Simulation summary

Calculations on Y8C2BiPb3 in Amm2, No. 38 (biaxially strained by +1.6% in the (001) plane) with HSE12s yield a calculated bandgap of 0.00 eV.

With PET-OMAD-S (machine-learned potential), we obtain for BaSBr in Immm, No. 71 a modulus of rigidity (Hill average) of 8.08 GPa, a Young's modulus E in the Hill approximation of 21.75 GPa, a VRH Poisson's ratio of 0.346, a longitudinal acoustic velocity (polycrystalline average) of 2.916 km/s, a transverse wave speed c_T in a polycrystalline solid of 1.413 km/s and a Debye temperature from elastic constants of 145.8 K.

With SCAN+rVV10, we obtain for YGe2 in I4_1/amd, No. 141 (biaxially strained by +1% in the (001) plane) an electronic density of states near the Fermi level (within about 0.2 eV) of 0.327 states/eV per atom.

With rev-vdW-DF2, we obtain for NbSe2 in Pa-3 an average volume per atom of 21.6 Å³/atom. When NbSe2 (P-6m2) is measured, the volume is 21.56 Å³/atom (diffraction).

Calculations on Fe5Pt4Mn in P4/mmm, No. 123 with LDA yield a total magnetic moment per atom of 1.84 μ_B/atom.

With GW (G₀W₀@HSE06), we obtain for GeCl3 in R-3, No. 148 (at 2 GPa) a threshold energy for strong absorption (10 per micrometer) of 6.817 eV and an optical extinction coefficient at a wavelength of 589 nm of 0.000.

Calculations on Sn2Ge in Fm-3m, No. 225 with r2SCAN yield a mass density of 6.220 g/cm3, an average nearest-neighbor distance ⟨d_NN⟩ of 2.996 Å, a length of lattice vector a of 6.918 Å and a Sn-site bond length averaged over the 4 nearest neighbours of 2.996 Å.

Calculations on Ti6IrPd in Pm-3, No. 200 with SevenNet-l3i5 (machine-learned potential) yield a longitudinal acoustic velocity (polycrystalline average) of 5.270 km/s, a transverse wave speed c_T in a polycrystalline solid of 2.228 km/s and a Debye temperature from elastic constants of 297.8 K.

With OFR2, we obtain for IrCo3 in Imm2 (+1.6% biaxial strain in the (001) plane) an electronic density of states near the Fermi level (within about 0.2 eV) of 0.949 states/eV per atom, a Fermi velocity averaged over the Fermi surface of 3.043 10⁵ m/s, a near-E_F spin polarization of -40.01 % and a maximum spin magnetic moment on a single atom of 1.744 μ_B.

With LDA, we obtain for BaCu3Si in P4/nmm, No. 129 (remark: doubtful: it includes the strain energy of another functional's geometry) a formation energy per atom of -0.13 eV atom⁻¹.

With PBEsol, we obtain for Mg2WO5 in Cmcm, No. 63 a formation energy per atom of -2.49 eV atom⁻¹.

Calculations on ScIrSi3 in I4mm, No. 107 with vdW-DF3-opt1 yield a formation energy per atom of -0.62 eV atom⁻¹.

Calculations on ScCo2Ga in Cmcm with PBEsol yield an electronic density of states near the Fermi level (within about 0.2 eV) of 0.836 states/eV per atom, a near-E_F spin polarization of -27.91 %, a modulus of rigidity (Hill average) of 58.04 GPa, a Young's modulus E in the Hill approximation of 153.2 GPa, a maximum spin magnetic moment on a single atom of 0.597 μ_B and a VRH Poisson's ratio of 0.320.

Calculations on GeSbTe3 in R-3, No. 148 with PBEsol+D3(BJ) yield a calculated bandgap of 0.00 eV.

Calculations on SrPtO3 in Cmcm with PBEsol yield a calculated E_g (direct) of 0.952 eV.

With HSE06+D3, we obtain for C5H10N2O7P2 in P-1 a length of lattice vector a of 8.154 Å, a lattice constant b of 8.338 Å, a lattice constant c of 8.495 Å, a mass density of 1.951 g/cm3, an average nearest-neighbor distance ⟨d_NN⟩ of 1.156 Å and a minimum distance from C to its nearest neighbors of 1.075 Å. As measured, it has a = 8.422, b = 8.604, c = 8.182 Å (298 K, powder X-ray diffraction, on the paper's own axes).

With r2SCAN, we obtain for NiSiP2 in R3m, No. 160 an average volume per atom of 16.7 Å³/atom.

With LDA, we obtain for CoIr3 in I4/mmm, No. 139 a total magnetic moment per atom of 0.00 μ_B/atom.

Calculations on caesium hexafluorotantalate (CsTaF6) in R-3m, No. 166 with HSE06 yield a calculated bandgap of 8.57 eV.

Calculations on Cu6MgGe in Cmmm, No. 65 (Cmmm-ordered) with HSE06 yield an electronic density of states near the Fermi level (within about 0.4 eV) of 0.193 states/eV per atom.

Calculations on Sr2BiSbO6 in R-3 with PBEsol+D3 yield an electron effective mass m* of 0.46 m_e.

With SevenNet-0 (machine-learned potential), we obtain for Pb2SnCdTe4 in R-3m, No. 166 (remark: without LO-TO splitting) a top zone-centre optical mode of 133 cm-1.

Calculations on 10H-carborundum in P3m1, No. 156 with HSE06 yield a length of lattice vector a of 3.071 Å, a lattice constant c of 25.12 Å, a mass density of 3.244 g/cm3 and an average nearest-neighbor distance ⟨d_NN⟩ of 1.880 Å. In the lab, SiC (P3m1) shows a = 3.08, c = 25.18 Å (10H). In the lab, SiC (hexagonal, P63mc) shows a density of 3.2 g/cm³ (300 K).

With r2SCAN, we obtain for NaSbO3 in Cmcm (+2% uniaxial strain along [010], other dimensions held) (remark: doubtful) a directionally averaged hole effective mass (harmonic mean) of 1.473 m_e.